{"compound": "In2AlAs2Sb", "space_group": "Imm2", "system": "(100) face, t_film = 8.7 Å", "method": "DFT-PBE", "ionization potential [eV]": 4.86}
{"compound": "GaSb", "system": "(11-20) film, about 8 Å thick", "method": "DFT-HSE06", "ionization potential [eV]": 5.10}
{"compound": "InGaSbAs", "space_group": "P3m1", "system": "(11-20) surface, 8.7 Å film", "method": "SCAN", "ionization potential [eV]": 5.06}
{"compound": "Hf2ZrS2Se4", "space_group": "Cm", "system": "2D sheet, thickness of 2 layers", "method": "r²SCAN+rVV10", "remark": "doubtful", "ionization potential [eV]": 5.89}
{"compound": "ordered Cd0.5Zn0.5Te", "space_group": "P3m1", "system": "(11-20) face, t_film = 13.3 Å", "method": "DFT-PBEsol", "ionization potential [eV]": 5.23}
{"compound": "hexagonal GaS", "system": "2D sheet, thickness 1 layer", "method": "vdW-DF2", "ionization potential [eV]": 6.48, "experiment": "GaS (P63/mmc): ionisation energy = 6.5 eV (ultraviolet photoemission in ultrahigh vacuum)"}
{"compound": "Mg2ZnO3", "system": "slab cut parallel to the (10-10) plane, approximately 10 Å thick, {211} in cubic notation", "method": "PBE+D3", "ionization potential [eV]": 4.08}
{"compound": "tiemannite (HgSe)", "system": "(110) face, t_film = 8.7 Å", "method": "DFT-r2SCAN", "ionization potential [eV]": 5.54, "experiment": "HgSe (F-43m): ionisation energy = 5.8 eV (photoelectric threshold)"}